Simulation summary

GaAl2P2As (I-4m2), biaxial ε_∥ = +4.5%, (001) plane | PBEsol on HSE06 bands + SOC | μ_n (directional avg., T = 300 K): 262.9 cm²/Vs | μ_n (∥ strain plane, avg., 300 K): 372.3 cm²/Vs | out-of-plane component of the electron mobility μ_n under in-plane strain (300 K): 43.98 cm²/Vs | isotropically averaged hole mobility (T = 300 K): 471.3 cm²/Vs | 300 K average hole mobility in the plane of the applied strain: 362.7 cm²/Vs | hole mobility μ_⊥ at 300 K (perpendicular to the strain plane): 688.4 cm²/Vs
GaAlBP3 (P3m1) | PBEsol on HSE06 bands + SOC | μ_n (directional avg., T = 300 K): 249.3 cm²/Vs | basal-plane electron mobility at 300 K: 235.6 cm²/Vs | c-axis component of the electron mobility tensor at 300 K: 276.9 cm²/Vs | μ_n (∥ strain plane, avg., 300 K): 235.6 cm²/Vs | out-of-plane component of the electron mobility μ_n under in-plane strain (300 K): 276.9 cm²/Vs | isotropically averaged hole mobility (T = 300 K): 371.0 cm²/Vs
Nowotny–Juza LiZnAs | PBEsol on HSE06 bands + SOC | μ_n (directional avg., T = 300 K): 802.5 cm²/Vs | electron mobility parallel to the applied stress at 300 K: 802.5 cm²/Vs | mean electron mobility transverse to the applied stress at 300 K: 802.5 cm²/Vs | isotropically averaged hole mobility (T = 300 K): 204.7 cm²/Vs | hole mobility along the stress direction at 300 K: 204.7 cm²/Vs | average μ_h normal to the stress axis at 300 K: 204.7 cm²/Vs [experimental value: electron mobility = 4.8 cm²/(V s), hole mobility = 30 cm²/(V s) (1e+17 carriers per cm³, 295 K, Hall mobility, Hall effect)]
ordered Mg0.5Zn0.5O (P4/mmm), +1% uniaxial strain parallel to [110] | PBEsol on HSE06 bands + SOC (remark: doubtful) | μ_n (directional avg., T = 300 K): 305.1 cm²/Vs | electron mobility parallel to the applied stress at 300 K: 297.1 cm²/Vs | mean electron mobility transverse to the applied stress at 300 K: 309.1 cm²/Vs
ordered Sn0.25Si0.25Ge0.5 (P-4m2) | PBEsol on HSE06 bands + SOC | μ_n (directional avg., T = 300 K): 3220 cm²/Vs | basal-plane electron mobility at 300 K: 2932 cm²/Vs | c-axis component of the electron mobility tensor at 300 K: 3796 cm²/Vs | μ_n (∥ strain plane, avg., 300 K): 2932 cm²/Vs | out-of-plane component of the electron mobility μ_n under in-plane strain (300 K): 3796 cm²/Vs | isotropically averaged hole mobility (T = 300 K): 3155 cm²/Vs
chalcopyrite-type ZnSiP2, biaxial ε_∥ = +0.5%, (001) plane | PBEsol on HSE06 bands + SOC | μ_n (directional avg., T = 300 K): 622.4 cm²/Vs | μ_n (∥ strain plane, avg., 300 K): 801.0 cm²/Vs | out-of-plane component of the electron mobility μ_n under in-plane strain (300 K): 265.3 cm²/Vs [experimental value: ZnSiP2 (I-42d): electron mobility = 100 cm²/(V s) (n-type, 1e17-1e18 cm-3)]
KIrSe2 (R-3m) | PBEsol on HSE06 bands + SOC | μ_n (directional avg., T = 300 K): 181.1 cm²/Vs | basal-plane electron mobility at 300 K: 225.3 cm²/Vs | c-axis component of the electron mobility tensor at 300 K: 92.73 cm²/Vs | isotropically averaged hole mobility (T = 300 K): 21.22 cm²/Vs | basal-plane hole mobility at 300 K: 27.64 cm²/Vs | hole mobility parallel to c at T = 300 K: 8.381 cm²/Vs
zinc-blende ZnTe, +4.5% [001]/[110] shear strain | PBEsol on HSE06 bands + SOC | μ_n (directional avg., T = 300 K): 1230 cm²/Vs | isotropically averaged hole mobility (T = 300 K): 244.0 cm²/Vs [experimental value: ZnTe (F-43m): hole mobility = 0.01 m²/(V s) (300 K, p-type); unstrained ZnTe (zincblende, F-43m): electron mobility = 350 cm²/(V s) (298 K)]
NaCl-type MgSe, biaxial ε_∥ = -1%, (001) plane | PBEsol on HSE06 bands + SOC | μ_n (directional avg., T = 300 K): 145.5 cm²/Vs | μ_n (∥ strain plane, avg., 300 K): 139.5 cm²/Vs | out-of-plane component of the electron mobility μ_n under in-plane strain (300 K): 157.4 cm²/Vs | isotropically averaged hole mobility (T = 300 K): 28.03 cm²/Vs | 300 K average hole mobility in the plane of the applied strain: 25.11 cm²/Vs | hole mobility μ_⊥ at 300 K (perpendicular to the strain plane): 33.88 cm²/Vs
ordered Rb0.5Na0.5MgP (P4mm) | PBEsol on HSE06 bands + SOC | μ_n (directional avg., T = 300 K): 155.3 cm²/Vs | basal-plane electron mobility at 300 K: 173.4 cm²/Vs | c-axis component of the electron mobility tensor at 300 K: 119.1 cm²/Vs
ZnO (I4cm), biaxial ε_∥ = -1.5%, (110) plane | PBEsol on HSE06 bands + SOC | μ_n (directional avg., T = 300 K): 190.4 cm²/Vs | μ_n (∥ strain plane, avg., 300 K): 181.4 cm²/Vs | out-of-plane component of the electron mobility μ_n under in-plane strain (300 K): 208.4 cm²/Vs [experimental value: unstrained ZnO (adamantine, P63mc): electron mobility = 200 cm²/(V s) (300 K, Hall mobility)]
NaAlSe2 (R-3m) | PBEsol on HSE06 bands + SOC | μ_n (directional avg., T = 300 K): 97.73 cm²/Vs | basal-plane electron mobility at 300 K: 115.5 cm²/Vs | c-axis component of the electron mobility tensor at 300 K: 62.11 cm²/Vs
B3N2P (I-4m2), -1.6% uniaxial strain along [110] | PBEsol on HSE06 bands + SOC | μ_n (directional avg., T = 300 K): 537.5 cm²/Vs | electron mobility parallel to the applied stress at 300 K: 215.8 cm²/Vs | mean electron mobility transverse to the applied stress at 300 K: 698.3 cm²/Vs | isotropically averaged hole mobility (T = 300 K): 167.3 cm²/Vs | average μ_h normal to the stress axis at 300 K: 156.1 cm²/Vs
ordered ZnS0.5Te0.5 (P-4m2), -0.8% uniaxial strain parallel to [001] | PBEsol on HSE06 bands + SOC | μ_n (directional avg., T = 300 K): 496.0 cm²/Vs | electron mobility parallel to the applied stress at 300 K: 541.1 cm²/Vs | mean electron mobility transverse to the applied stress at 300 K: 473.4 cm²/Vs | isotropically averaged hole mobility (T = 300 K): 157.3 cm²/Vs | hole mobility along the stress direction at 300 K: 91.72 cm²/Vs | average μ_h normal to the stress axis at 300 K: 190.1 cm²/Vs
AuAlS2 (R-3m), biaxial ε_∥ = +1%, (0001) plane | PBEsol on HSE06 bands + SOC | μ_n (directional avg., T = 300 K): 447.7 cm²/Vs | μ_n (∥ strain plane, avg., 300 K): 455.4 cm²/Vs | out-of-plane component of the electron mobility μ_n under in-plane strain (300 K): 432.4 cm²/Vs | isotropically averaged hole mobility (T = 300 K): 50.09 cm²/Vs | 300 K average hole mobility in the plane of the applied strain: 47.32 cm²/Vs | hole mobility μ_⊥ at 300 K (perpendicular to the strain plane): 55.63 cm²/Vs
monoclinic InSe (C2/m) | PBEsol on HSE06 bands + SOC | μ_n (directional avg., T = 300 K): 176.5 cm²/Vs | isotropically averaged hole mobility (T = 300 K): 139.5 cm²/Vs [experimental value: InSe (phase not stated): electron mobility = 900 cm²/(V s) (298 K), hole mobility = 5 cm²/(V s)]
Al3As2Sb (I-4m2), -3% biaxial strain in the (001) plane | PBEsol on HSE06 bands + SOC | μ_n (directional avg., T = 300 K): 531.0 cm²/Vs | μ_n (∥ strain plane, avg., 300 K): 458.4 cm²/Vs | out-of-plane component of the electron mobility μ_n under in-plane strain (300 K): 676.2 cm²/Vs | isotropically averaged hole mobility (T = 300 K): 801.6 cm²/Vs | 300 K average hole mobility in the plane of the applied strain: 967.3 cm²/Vs | hole mobility μ_⊥ at 300 K (perpendicular to the strain plane): 470.2 cm²/Vs
LiSr2NTe (P4/mmm) | PBEsol on HSE06 bands + SOC | μ_n (directional avg., T = 300 K): 135.4 cm²/Vs | basal-plane electron mobility at 300 K: 132.9 cm²/Vs | c-axis component of the electron mobility tensor at 300 K: 140.5 cm²/Vs | isotropically averaged hole mobility (T = 300 K): 20.82 cm²/Vs | basal-plane hole mobility at 300 K: 29.93 cm²/Vs | hole mobility parallel to c at T = 300 K: 2.608 cm²/Vs
Mg3NSb (Pm-3m), at 5 GPa | PBEsol on HSE06 bands + SOC | μ_n (directional avg., T = 300 K): 452.8 cm²/Vs | isotropically averaged hole mobility (T = 300 K): 288.5 cm²/Vs
ordered InSe0.5S0.5 (R3m) | PBEsol on HSE06 bands + SOC | μ_n (directional avg., T = 300 K): 719.7 cm²/Vs | basal-plane electron mobility at 300 K: 624.8 cm²/Vs | c-axis component of the electron mobility tensor at 300 K: 909.7 cm²/Vs | isotropically averaged hole mobility (T = 300 K): 90.83 cm²/Vs | basal-plane hole mobility at 300 K: 30.03 cm²/Vs | hole mobility parallel to c at T = 300 K: 212.4 cm²/Vs
Al3NAs2 (I-4m2), -0.75% uniaxial strain along [110] | PBEsol on HSE06 bands + SOC | μ_n (directional avg., T = 300 K): 1460 cm²/Vs | electron mobility parallel to the applied stress at 300 K: 1219 cm²/Vs | mean electron mobility transverse to the applied stress at 300 K: 1581 cm²/Vs | isotropically averaged hole mobility (T = 300 K): 246.6 cm²/Vs | hole mobility along the stress direction at 300 K: 332.5 cm²/Vs | average μ_h normal to the stress axis at 300 K: 203.6 cm²/Vs
ordered CaS0.5Te0.5 (R3m) | PBEsol on HSE06 bands + SOC | μ_n (directional avg., T = 300 K): 82.05 cm²/Vs | basal-plane electron mobility at 300 K: 76.40 cm²/Vs | c-axis component of the electron mobility tensor at 300 K: 93.34 cm²/Vs
ScAgTe2 (R3m) | PBEsol on HSE06 bands + SOC | μ_n (directional avg., T = 300 K): 57.97 cm²/Vs | basal-plane electron mobility at 300 K: 60.81 cm²/Vs | c-axis component of the electron mobility tensor at 300 K: 52.29 cm²/Vs | isotropically averaged hole mobility (T = 300 K): 313.7 cm²/Vs | basal-plane hole mobility at 300 K: 365.4 cm²/Vs | hole mobility parallel to c at T = 300 K: 210.4 cm²/Vs
cubic ZnS, biaxial ε_∥ = +2%, (110) plane | PBEsol on HSE06 bands + SOC | μ_n (directional avg., T = 300 K): 401.5 cm²/Vs | μ_n (∥ strain plane, avg., 300 K): 409.5 cm²/Vs | out-of-plane component of the electron mobility μ_n under in-plane strain (300 K): 385.6 cm²/Vs | isotropically averaged hole mobility (T = 300 K): 61.43 cm²/Vs | 300 K average hole mobility in the plane of the applied strain: 31.30 cm²/Vs | hole mobility μ_⊥ at 300 K (perpendicular to the strain plane): 121.7 cm²/Vs [experimental value: unstrained ZnS (cubic, F-43m): electron mobility = 165 cm²/(V s) (300 K); unstrained ZnS (β, zincblende, F-43m): hole mobility = 10 cm²/(V s)]
chalcopyrite-type ZnSnP2 | PBEsol on HSE06 bands + SOC | μ_n (directional avg., T = 300 K): 3973 cm²/Vs | basal-plane electron mobility at 300 K: 4093 cm²/Vs | c-axis component of the electron mobility tensor at 300 K: 3732 cm²/Vs | isotropically averaged hole mobility (T = 300 K): 246.8 cm²/Vs | basal-plane hole mobility at 300 K: 250.3 cm²/Vs | hole mobility parallel to c at T = 300 K: 239.8 cm²/Vs [experimental value: hole mobility = 55 cm²/(V s) (295 K), hole mobility = 55 cm²/(V s) (chalcopyrite)]
B3P2Sb (P3m1), +0.75% biaxial strain in the (0001) plane | PBEsol on HSE06 bands + SOC | μ_n (directional avg., T = 300 K): 673.8 cm²/Vs | μ_n (∥ strain plane, avg., 300 K): 714.8 cm²/Vs | out-of-plane component of the electron mobility μ_n under in-plane strain (300 K): 591.9 cm²/Vs | isotropically averaged hole mobility (T = 300 K): 1937 cm²/Vs | 300 K average hole mobility in the plane of the applied strain: 2578 cm²/Vs | hole mobility μ_⊥ at 300 K (perpendicular to the strain plane): 655.4 cm²/Vs
HfAuAl (F-43m) | PBEsol on HSE06 bands + SOC | μ_n (directional avg., T = 300 K): 365.6 cm²/Vs | isotropically averaged hole mobility (T = 300 K): 40.43 cm²/Vs
HfSnO4 (Cmmm), biaxial ε_∥ = -1.5%, (100) plane | PBEsol on HSE06 bands + SOC | μ_n (directional avg., T = 300 K): 172.0 cm²/Vs | μ_n (∥ strain plane, avg., 300 K): 173.7 cm²/Vs | out-of-plane component of the electron mobility μ_n under in-plane strain (300 K): 168.8 cm²/Vs
Al2PBi (I-42d) | PBEsol on HSE06 bands + SOC (remark: doubtful) | μ_n (directional avg., T = 300 K): 465.7 cm²/Vs | basal-plane electron mobility at 300 K: 606.1 cm²/Vs | c-axis component of the electron mobility tensor at 300 K: 185.0 cm²/Vs | electron mobility parallel to the applied stress at 300 K: 185.0 cm²/Vs | mean electron mobility transverse to the applied stress at 300 K: 606.1 cm²/Vs | isotropically averaged hole mobility (T = 300 K): 297.1 cm²/Vs
CaSnSe2 (R-3m) | PBEsol on HSE06 bands + SOC | μ_n (directional avg., T = 300 K): 131.3 cm²/Vs | basal-plane electron mobility at 300 K: 152.6 cm²/Vs | c-axis component of the electron mobility tensor at 300 K: 88.66 cm²/Vs | isotropically averaged hole mobility (T = 300 K): 101.7 cm²/Vs | basal-plane hole mobility at 300 K: 92.47 cm²/Vs | hole mobility parallel to c at T = 300 K: 120.0 cm²/Vs
ordered In0.5Ga0.5BN2 (I-42m), +0.8% uniaxial strain parallel to [001] | PBEsol on HSE06 bands + SOC | μ_n (directional avg., T = 300 K): 587.5 cm²/Vs | electron mobility parallel to the applied stress at 300 K: 615.7 cm²/Vs | mean electron mobility transverse to the applied stress at 300 K: 573.4 cm²/Vs | isotropically averaged hole mobility (T = 300 K): 86.32 cm²/Vs | hole mobility along the stress direction at 300 K: 85.26 cm²/Vs | average μ_h normal to the stress axis at 300 K: 86.85 cm²/Vs
chalcopyrite AgAlSe2 | PBEsol on HSE06 bands + SOC | μ_n (directional avg., T = 300 K): 568.9 cm²/Vs | basal-plane electron mobility at 300 K: 554.1 cm²/Vs | c-axis component of the electron mobility tensor at 300 K: 598.6 cm²/Vs | isotropically averaged hole mobility (T = 300 K): 34.83 cm²/Vs | basal-plane hole mobility at 300 K: 29.68 cm²/Vs | hole mobility parallel to c at T = 300 K: 45.14 cm²/Vs